Calculated properties

Compound  Space group  Case  Method  Remark  Result  measured
HfNb3O8  Cmmm  -  MACE-MPA-0 (machine-learned potential)  -  volume 12.4 Å³ per atom  -
W2Se3Te  -  2D slab, in-plane strain: +0.8%, biaxial  WC  -  hole mass (harmonic mean over directions) 0.445 m_e  -
CoTi  Pm-3m  -  r2SCAN  -  density of states within about 0.2 eV of the Fermi level 0.596 states/eV per atom; mean Fermi velocity 4.196 10⁵ m/s; shear modulus (Hill average) 88.92 GPa; Young's modulus (Hill average) 225.2 GPa; elastic constant C11 274.0 GPa; elastic constant C12 104.2 GPa  shear modulus = 54 GPa, Young's modulus = 143 GPa, C11 = 203 GPa (rectangular parallelepiped resonance), C12 = 129 GPa (rectangular parallelepiped resonance)
Sn2GeSiO8  C2  -  RPBE  -  electron effective mass 0.58 electron masses  -
CaZn2  P6/mmm  +2% (0001) biaxial strain, out-of-plane dimension fixed  r2SCAN  -  density of states within about 0.2 eV of the Fermi level 0.627 states/eV per atom; mean Fermi velocity 6.193 10⁵ m/s; mean in-plane stress, positive in tension 2.273 GPa  -
CoZnO2  R-3m  C2/m symmetry prior to optimization  rigid-ion Morse (force field)  -  energy relative to the P3m1 structure -66.45 meV/atom  -
SnSi2Ge3  I-4m2  (001)-plane biaxial strain: +3%  GFN1-xTB (tight binding)  -  volume 25.1 Å³ per atom  -
La2TiGaO6  P4/mmm  -  MACE-MPA-0 (machine-learned potential)  without LO-TO splitting  highest zone-center phonon 627 cm⁻¹  -
In3AlO6  Cm  -  PBE  -  mean distance from the In site to its first shell of neighbours 2.175 Å  -
ZrZn3  Pm-3m  -  LDA  -  density of states within about 0.2 eV of the Fermi level 0.632 states/eV per atom; mean Fermi velocity 4.371 10⁵ m/s; shear modulus (Hill average) 55.45 GPa; Young's modulus (Hill average) 144.3 GPa; elastic constant C11 161.9 GPa; elastic constant C12 100.7 GPa  -
Ce2GdO3  P-3m1  -  SevenNet-0 (machine-learned potential)  -  elastic constant C44 79.15 GPa; Poisson's ratio (Hill average) 0.341; longitudinal speed of sound in a polycrystal 5.256 km/s; transverse speed of sound in a polycrystal 2.582 km/s; elastic Debye temperature 348.8 K  -
In3GaO6  R3  (0001)-plane biaxial strain: -1%  PBE  -  volume 12.3 Å³ per atom  -
In5Ga3Se8  P3m1  shear strain of +3.6% between the [0001] and [1-100] directions  r²SCAN+D3(BJ)  -  energy relative to the unstrained cell 0.948 meV/atom; shear stress 0.278 GPa  -
KCaBi  P4/nmm  -  PBEsol  -  lowest optical phonon at the zone centre (negative if imaginary) 53.49 cm⁻¹  -
ReFePt2  Pmmm  -  PBE  not the ground state  density 18.13 g/cm³; mean distance to the nearest neighbour 2.686 Å; lattice constant a 2.727 Å; lattice constant b 3.952 Å; lattice constant c 5.375 Å; mean distance from the Re site to its 12 nearest neighbours 2.736 Å  -
TiSiO4  Cmmm  uniaxial [100] strain of +2.4%  PBE  -  lattice constant a 6.447 Å; lattice constant b 6.374 Å; lattice constant c 2.780 Å; density 4.069 g/cm³; mean distance to the nearest neighbour 1.853 Å; shortest distance from Si to its first shell of neighbours 1.807 Å  -